First-principles data

Crystal	Space group	Case	expt.	Theory	Remark	top zone-centre optical mode [cm^-1]
ZnLa$_{2}$SiO$_{6}$	P4/mmm	-	-	MACE-MPA-0+D3(BJ) (machine-learned potential)	without LO-TO splitting	866
GaP	Pa$\bar{3}$	lattice fixed to that of GaAs	unstrained GaP (F-43m): highest zone-centre phonon 366 cm⁻¹ (300 K, infrared reflectivity)	PET-OMAD-S (machine-learned potential)	without LO-TO splitting	321
Ta2NbN3	R32	-0.8% biaxial strain in the (10-10) plane	-	SevenNet-l3i5 (machine-learned potential)	without LO-TO splitting	583
wurtzite InAs	-	(0001) plane strained biaxially by -1%	InAs (P63mc): highest zone-centre phonon 217.2 cm⁻¹ (nanostructure, 78 K, Raman scattering)	DFT (PBEsol)	without LO-TO splitting	216
CuPt-ordered AlGaAs$_{2}$	-	-	-	GFN1-xTB (tight binding)	without LO-TO splitting	323
GeSi$_{3}$	Pmc2$_{1}$	-	Si0.75Ge0.25 (diamond-type random alloy, Fd-3m): highest zone-centre phonon 502 cm⁻¹ (film, 300 K, Raman scattering)	DFT-LDA	without LO-TO splitting	497
VFe2Al	Fm-3m	-4.5% uniaxial strain along [001], other dimensions held	-	DFT (r2SCAN)	without LO-TO splitting	442
Sn$_{3}$N$_{4}$	P31c	-	-	SevenNet-l3i5 (machine-learned potential)	without LO-TO splitting	699
GeSb$_{2}$Te$_{4}$	-	2D form	-	DFT (PBEsol)	without LO-TO splitting	179
Pd$_{2}$CoFe$_{2}$	I4mm	-	-	EAM (force field)	without LO-TO splitting	279
HgCdSSe	R3m	-	-	DFT (PBEsol)	without LO-TO splitting	257
ZrSSe	-	2D form	-	DFT (PBEsol)	without LO-TO splitting	320